Computed values

Formula & Symmetry & Case & Functional & Remark & Result & experiment \\
\hline
electron-impact cracking of ClO$_{2}$ gas to ClO⁺ + O + 2e⁻ & - & - & B2GP-PLYP-D3(BJ)//ωB97X-D3(BJ) & not checked against measurements & reaction threshold energy from thermochemistry at 0 K 13.21 eV & - \\
a 5-layer stack of WS2 in AbA BcB CaC AbA BcB stacking & - & sites lettered from the bottom, anions in capitals & LDA & not checked against measurements & perpendicular separation of neighbouring atomic planes across the gap between layers 1 and 2 from the bottom 2.937 Å; perpendicular separation of neighbouring atomic planes across the gap between layers 2 and 3 from the bottom 2.943 Å; perpendicular separation of neighbouring atomic planes across the gap between layers 3 and 4 from the bottom 2.943 Å; perpendicular separation of neighbouring atomic planes across the gap between layers 4 and 5 from the bottom 2.937 Å & - \\
a free-standing (110) film of 9 cation layers cut from rock salt (Fm-3m) AlN & - & bare & one-shot HSE06 on r2SCAN+rVV10 orbitals and geometries & not checked against measurements & E$_{surf}$ (mean of both faces) 3.5 J/m²; energy relative to bulk wurtzite (P63mc) 877.0 meV per cation; energy of the crystal that it was cut from relative to the bulk wurtzite (P63mc) phase 314.4 meV per cation & - \\
As-site-doped GaAs (F-43m) with 8.1×10²⁰ S atoms per cm³ (3.7% of that sublattice) & - & periodic array of neutral dopants, at the undoped r2SCAN lattice, no spin-orbit coupling & r2SCAN & not checked against measurements & free electrons per dopant 1 & - \\
monoclinic HfO$_{2}$ & P2$_{1}$/c & hydrogen at an interstitial site paired with hydrogen at an interstitial site (H$_{\mathrm{i}}$–H$_{\mathrm{i}}$), net spin 1 μB at charge -1 and 0 μB at charge -2, in a metastable form at charge -2 & HSE06 & one charge is never the lowest (negative U); the pair isn't bound at some charges; one vibration describes it poorly; the host also self-traps holes; such barriers missed their lab check, and real ones can be far lower & classical hole capture barrier at charge -2 from the configuration coordinate diagram 0.81 eV; Marcus barrier for valence-band hole capture by the -2 charge state 0.22 eV & - \\
the Σ31 (651)[-111] symmetric tilt grain boundary in fcc Rh & - & - & r2SCAN & this method missed its lab check & grain boundary formation energy 1.428 J/m²; excess volume per unit area 0.28 Å & - \\
As-site-doped GaAs (F-43m) with 8.1×10²⁰ Si atoms per cm³ (3.7% of that sublattice) & - & periodic array of neutral dopants, at the undoped r2SCAN lattice & r2SCAN & the same calculation in HSE06 missed its lab check & relative SOC shift of the hole optical mass in the pristine crystal under equivalent rigid-band hole doping 23 % & - \\
amorphous 1:3:2 indium-gallium-zinc oxide & - & Ga atom (bonded to 5 O at 1.82 to 2.26 Å), defect-free, quenched sample 3 & r2SCAN & such values missed their lab check; a learned potential made the glass & ⁷¹Ga quadrupolar coupling constant C_Q 28.8 MHz; asymmetry parameter η of the electric field gradient tensor 0.57 & - \\
hydrogenated amorphous silicon carbonitride (SiCN:H) with 39% H (modelled as Si36N22C28H54) & - & reaction Si-CH3 + HCl → Si-Cl + CH4 of one molecule with one Si-CH3 bond, at the bond with the lowest transition state found & PBE0-D3(BJ) on r2SCAN+rVV10 geometries & barely checked against measurements; the glass is a bond-switching model; probably about 0.2 eV too low, to judge by coupled cluster on molecules; a higher saddle may lie on the way & activation energy relative to the molecule's lowest-energy state next to the bond 0.94 eV & - \\
La on Mo's site in free-standing monolayer 2H-MoS2 & - & - & r2SCAN+rVV10 & not checked against measurements & formation energy when neutral (from double-hcp La and bcc Mo) 2.39 eV & - \\
anatase TiO2 with 2 La for Ti and 2 Cl for O in 8 formula units & - & lowest arrangement found, stress-free, space group P-1 & r2SCAN+rVV10 & not checked against measurements; the anatase cell is probably only metastable; the anatase cell is partly reconstructed & ⟨La–X⟩ bond length 2.450 Å; min. La bond length 2.337 Å; effective coordination number (ECN) of lanthanum 5.9; maximum displacement d$_{max}$ of La from its ideal site 0.61 Å; ⟨Ti–X⟩ bond length 1.897 Å; min. Ti bond length 1.742 Å & - \\
CH3OH adsorbed on Ru(0001) precovered with 1.9 (EtCp) per nm² & - & 1.59 nm² cell & rev-vdW-DF2 & - & r$_{max}$(C–H), adsorbate-internal bonds 1.11 Å; C–O bond length in the adsorbate 1.43 Å; O–H bond length in the adsorbate 0.99 Å & - \\
gas-phase reaction Al(tBu)Cl2 → AlHCl2 + Me2C=CH2 & - & - & transition-state theory on PBE0-D3(BJ) & not checked against measurements & lg(k∞/s⁻¹) at T = 200 °C -3.9; lg(k∞/s⁻¹) at T = 300 °C -1.1; lg(k∞/s⁻¹) at T = 400 °C 0.9 & - \\
gas-phase dissociative ionization e⁻ + MnMe → Mn + CH3⁺ + 2 e⁻ & - & - & B2GP-PLYP-D3(BJ)//ωB97X-D3(BJ) & not checked against measurements; a ground state's spin is unsure & reaction threshold energy from thermochemistry at 0 K 11.00 eV & - \\
clean (110) facet of W & - & reaction [C2H3O2]* + HfCl4 → Cl* + [C2H3O2]HfCl3* at a full inhibitor layer of acetic acid (bound by AcOH → C2H3O2* + ½ H2; 7.4 per nm²), 1.48 nm² cell & rev-vdW-DF2//r2SCAN+rVV10 & not checked against measurements; a chelated product may be lower & reaction energy to the adsorbed products, relative to the separated reactants -0.96 eV & - \\
bare Ru(0001) versus amorphous HfO2 with 6.7 OH per nm² & - & initial uptake of bis(ethylcyclopentadienyl)ruthenium after the inhibitor 3-hexyne (100 Pa; a layer with a one-molecule gap in each cell wherever it stays), precursor at 10 Pa & transition-state theory on r2SCAN+rVV10 (no better than guessing on published processes) & this method missed its lab check on sticking probabilities; first steps on ideal surfaces, not a film's selectivity; one patch of a glass that a learned potential made; the limits are for a further step that takes 1 s or no time; this approach missed its lab check on selectivity; uptake on Ru(0001) is rough & lower limit of log10 r$_{uptake}$(Ru(0001)) − log10 r$_{uptake}$(HfO$_{2}$) at 150 °C -4.3; upper limit of log10(R_Ru(0001)/R_HfO$_{2}$) for uptake at 150 °C 11.0 & - \\
Li7Pb2 & P-3m1 & - & r2SCAN & - & lattice parameter a 4.730 Å; cell length c 8.587 Å & a = 4.751, c = 8.589 Å (diffraction) \\
gaseous MoO(NMe2)2 & - & name: bis(dimethylamido)oxomolybdenum & B2GP-PLYP-D3(BJ)//ωB97X-D3(BJ) & not checked against measurements & first adiabatic ionization energy 6.11 eV; electron affinity E(optimized neutral) − E(optimized anion) 0.50 eV; anion vertical detachment energy 0.84 eV & - \\
fragmentation of a free WI molecule into atomic tungsten and the I⁻ anion upon electron capture & - & - & PBE0-D3(BJ)//ωB97X-D3(BJ) & not checked against measurements; a ground state's spin is unsure & reaction threshold energy from thermochemistry at 0 K -0.06 eV & - \\
SiHOC(CH$_{3}$)(CHC(CH$_{3}$)(O))(a) → SiOC(CH$_{3}$)(CHC(CH$_{3}$)(O))(a) + H(a) on iridium(211) & - & - & optB88-vdW//rev-vdW-DF2 & not checked against measurements & reaction energy relative to isolated adsorbed species, without coadsorbate interactions -0.95 eV & - \\
Bi/h-BN free-standing monolayer with a pentagon-heptagon grain boundary, tilt angle 21.8°, homoelemental N-N bonds (one Bi atom) & - & where it lands from above & r2SCAN+rVV10 & this method missed its lab check & z − z$_{mid}$, with z$_{mid}$ the mid-plane of the sheet 3.45 Å & - \\
SiI$_{2}$CH$_{3}$* → CH$_{3}$* + SiI$_{2}$* on Si-terminated TaSi$_{2}$(10-12) & - & - & harmonic transition-state theory on r2SCAN+rVV10//rev-vdW-DF2 & the same calculation in rev-vdW-DF2 missed its lab check on barriers & decadic logarithm of the forward rate coefficient in s⁻¹ at 200 °C 1.8; decadic logarithm of the forward rate coefficient in s⁻¹ at 300 °C 3.6; decadic logarithm of the forward rate coefficient in s⁻¹ at 400 °C 5.0; log10 of the reverse reaction rate per site in s⁻¹ at unit coverages and 300 °C 4.1 & - \\
cubic TaC & Fm-3m & silicon substituting for carbon (Si$_{\mathrm{C}}$), rich limits set by the pure elements or spontaneous vacancies, ignoring other compounds & RPBE on r2SCAN geometries & not checked against measurements & Si impurity formation energy in the Ta-rich limit, referenced to bulk Si 3.42 eV; Si impurity formation energy in the C-rich limit, referenced to bulk Si 3.83 eV & - \\
Si2H6 adsorbed on Si-terminated Mo3Si(110) & - & - & detailed balance with unit sticking on optB88-vdW//rev-vdW-DF2 & the same calculation in rev-vdW-DF2 missed its lab check on binding energies; an adsorbate has partly split & log10 of the rate constant for desorption in s⁻¹ at 200 °C 1.9; log10 of the rate constant for desorption in s⁻¹ at 300 °C 4.7; log10 of the rate constant for desorption in s⁻¹ at 400 °C 6.6 & - \\